compound & space group & case & theory & result & measured \\
\hline
PdPb2 & I4/mcm & - & DFT (r2SCAN) & density 12.16 g/cm³; mean distance to the nearest neighbour 2.976 Å; lattice constant a 6.938 Å; lattice constant c 5.907 Å; mean distance from the Pd site to its 10 nearest neighbours 2.981 Å & a = 6.849, c = 5.833 Å (CuAl2 type, X-ray diffraction) \\
Al$_2$ZnO$_4$ spinel & - & - & DFT (PBE) & density 4.454 g/cm³; mean distance to the nearest neighbour 1.939 Å; lattice constant a 8.177 Å; mean distance from the Al site to its 6 nearest neighbours 1.933 Å & density 4.58 g/cm³ (spinel, specific gravity), a = 8.086 Å (spinel, X-ray diffraction) \\
Au & Fm$\bar{3}$m, #225 & - & DFT (PBEsol) & density 19.24 g/cm³; mean distance to the nearest neighbour 2.886 Å; lattice constant a 4.081 Å; mean distance from the Au site to its 12 nearest neighbours 2.886 Å & density 19.3 g/cm³ (pure), a = 4.07 Å (cubic) \\
TiZrMo$_2$N$_4$ & Pmm2, #25 & - & DFT (PBEsol) & density 7.871 g/cm³; mean distance to the nearest neighbour 2.137 Å; lattice constant a 3.049 Å; lattice constant b 4.296 Å; lattice constant c 6.235 Å; mean distance from the Mo site to its 6 nearest neighbours 2.173 Å & - \\
BiMn & P6$_3$/mmc, #194 & ↑↓↑↓ spin stacking of (10$\bar{1}$0) planes & DFT (PBE) & density 9.691 g/cm³; mean distance to the nearest neighbour 2.842 Å & BiMn (NiAs type, P63/mmc): density 9040 kg/m³ \\
SnCdO$_2$ & P4mm, #99 & - & DFT (PBEsol) & density 6.445 g/cm³; mean distance to the nearest neighbour 2.195 Å; lattice constant a 3.913 Å; lattice constant c 4.426 Å; mean distance from the Cd site to its 4 nearest neighbours 2.209 Å & - \\
NbC & P-6m2 & - & DFT (PBEsol) & density 7.683 g/cm³; mean distance to the nearest neighbour 2.257 Å; lattice constant a 3.028 Å; lattice constant c 2.855 Å; mean distance from the Nb site to its 6 nearest neighbours 2.257 Å & NbC (cubic, Fm-3m): density 7.82 g/cm³ (298 K) \\
AlYO$_3$ & R3, #146 & - & DFT (PBE) & density 4.415 g/cm³; mean distance to the nearest neighbour 1.988 Å; lattice constant a 5.198 Å; lattice constant c 15.80 Å & AlYO3 (perovskite, Pnma): density 5.35 g/cm³ (from unit-cell volume) \\
As$_2$O$_3$ & Pccn, #56 & - & DFT (PBEsol) & density 4.213 g/cm³; mean distance to the nearest neighbour 1.851 Å; lattice constant a 4.885 Å; lattice constant c 5.162 Å; mean distance from the As site to its 3 nearest neighbours 1.853 Å & As2O3 (arsenolite (cubic), Fd-3m): density 3.874 g/cm³ (273 K) \\
Na6InAuS4 & R-3 & - & DFT (PBEsol) & density 3.248 g/cm³; mean distance to the nearest neighbour 2.608 Å; lattice constant a 7.512 Å; lattice constant c 18.14 Å; mean distance from the Na site to its 6 nearest neighbours 2.989 Å & - \\
Ga2AlBi3 & P-3m1 & - & DFT (PBEsol) & density 8.835 g/cm³; mean distance to the nearest neighbour 3.041 Å; lattice constant a 5.313 Å; lattice constant c 6.100 Å; mean distance from the Al site to its 8 nearest neighbours 3.112 Å & - \\
BaZrO2Cl2 & P4mm & - & DFT (PBEsol) & density 4.908 g/cm³; mean distance to the nearest neighbour 2.490 Å; lattice constant a 3.792 Å; lattice constant c 7.797 Å; mean distance from the Zr site to its 4 nearest neighbours 2.067 Å & - \\
Al$_2$InAs$_3$ & P3m1, #156 & - & DFT (PBEsol) & density 4.429 g/cm³; mean distance to the nearest neighbour 2.481 Å; lattice constant a 4.113 Å; lattice constant c 10.07 Å; mean distance from the As site to its 4 nearest neighbours 2.520 Å & - \\
HfZn$_3$MgO$_6$ & R3m, #160 & - & DFT (PBE) & density 6.102 g/cm³; mean distance to the nearest neighbour 2.023 Å; lattice constant a 3.376 Å; mean distance from the Hf site to its 7 nearest neighbours 2.156 Å & - \\
Zr$_3$SrBa$_2$O$_9$ & Pmm2, #25 & - & DFT (PBE) & density 5.757 g/cm³; mean distance to the nearest neighbour 2.257 Å; lattice constant a 4.215 Å; lattice constant b 12.64 Å; lattice constant c 4.222 Å; mean distance from the Zr site to its 6 nearest neighbours 2.109 Å & - \\
D022 TaPd3 & I4/mmm & - & DFT (PBE) & density 13.37 g/cm³; mean distance to the nearest neighbour 2.777 Å; lattice constant a 3.927 Å; lattice constant c 8.060 Å; mean distance from the Ta site to its 12 nearest neighbours 2.801 Å & a = 3.88, c = 7.978 Å (diffraction) \\
Cu3Au-type InMg$_3$ & - & - & DFT (PBE) & density 3.410 g/cm³; mean distance to the nearest neighbour 3.185 Å; lattice constant a 4.505 Å; mean distance from the Mg site to its 12 nearest neighbours 3.185 Å & - \\
AgSi4 & Fmmm & - & DFT (PBEsol) & density 4.223 g/cm³; mean distance to the nearest neighbour 2.408 Å; lattice constant a 4.913 Å; lattice constant b 6.092 Å; lattice constant c 11.57 Å; mean distance from the Ag site to its 8 nearest neighbours 2.891 Å & - \\
In$_2$S & Pn$\bar{3}$m, #224 & - & DFT (PBEsol) & density 3.499 g/cm³; mean distance to the nearest neighbour 2.722 Å; lattice constant a 6.286 Å; mean distance from the In site to its 2 nearest neighbours 2.722 Å & In2S (phase not stated): density 5.87 g/cm³ \\
AlB2Sb3 & Amm2 & - & rVV10 & density 4.302 g/cm³; mean distance to the nearest neighbour 2.234 Å; lattice constant a 7.720 Å; lattice constant b 3.926 Å; lattice constant c 21.08 Å; mean distance from the Sb site to its first shell of neighbours 2.201 Å & - \\
AlF$_3$ & Pm$\bar{3}$m, #221 & +1.5% axial strain in the [001] direction & DFT (PBEsol) & density 2.934 g/cm³; mean distance to the nearest neighbour 1.809 Å; shortest distance from F to its first shell of neighbours 1.801 Å; longest distance from F to its first shell of neighbours 1.831 Å; mean transverse strain -0.162 % & unstrained AlF3 (trigonal, R-3c): density 3.1 g/cm³ \\
Be3ZnSe4 & P-43m & - & DFT (PBE) & density 4.493 g/cm³; mean distance to the nearest neighbour 2.288 Å; lattice constant a 5.324 Å; mean distance from the Be site to its 4 nearest neighbours 2.268 Å & - \\
Sn$_2$Ag$_3$Cu$_3$ & Pmm2, #25 & - & DFT (PBEsol) & density 9.666 g/cm³; mean distance to the nearest neighbour 2.749 Å; lattice constant a 4.474 Å; lattice constant b 5.809 Å; lattice constant c 4.968 Å; mean distance from the Cu site to its 12 nearest neighbours 2.826 Å & - \\
TiBiO$_3$ & R$\bar{3}$c, #167 & - & DFT (r2SCAN) & density 8.369 g/cm³; mean distance to the nearest neighbour 2.097 Å; lattice constant a 5.737 Å; lattice constant c 12.73 Å; mean distance from the Ti site to its 6 nearest neighbours 2.024 Å & - \\